compound, space group, system, functional, remark, calculated bandgap energy [eV], measured
MnGe (manganese monogermanide), No. 198, +2% biaxial strain in the (111) plane, HSE06 hybrid DFT, -, 0.0, "unstrained MnGe (P213): band gap = 0 eV (a metal, no gap)"
NiNbSi, No. 44, -, r2SCAN meta-GGA, -, 0.0, -
ZrNbSTe3, No. 156, -, HISS, -, 0.0, -
Cu2SiSe3, Cc, -0.8% biaxial strain in the (010) plane, N12-SX, -, 1.5, -
CoFeTi2, No. 123, -, mBEEF, doubtful, 0.0, -
ordered IrI2.5Br0.5, No. 8, -, r2SCAN meta-GGA, -, 1.4, -
Ga2Te3 (gallium(III) telluride), No. 70, -, HSE06 hybrid DFT, -, 0.0, "Ga2Te3 (defect zincblende, F-43m): band gap = 1.35 eV"
La2BaO4, No. 63, "+1.5% uniaxial strain along [100], other dimensions held", HSE06 hybrid DFT, -, 3.9, -
Cd6Na3Rb3AsP5, No. 157, -, r2SCAN meta-GGA, -, 0.7, -
C8H18N2O4, No. 12, -, HSE06+D3(BJ), -, 6.9, -
C6H4F4Br2P2, No. 2, at 3 GPa, RS-DDH, -, 4.2, -
Sc5GeSeS4, No. 12, "+3.6% biaxial strain in the (010) plane, other dimensions held", DFT-LDA, -, 0.0, -
AuCu3-type Al3Pu, -, +4.5% biaxial strain in the (001) plane, HSE03, -, 0.0, -
Zr3Cd2O8, No. 12, +0.5% biaxial strain in the (010) plane, HSE06 hybrid DFT, -, 4.8, -
TaCuB, Cmcm, at 8 GPa, HSE06 hybrid DFT, -, 0.0, -
sulvanite-type NbCu3Te4, -, -, HSE06 hybrid DFT, doubtful, 0.4, -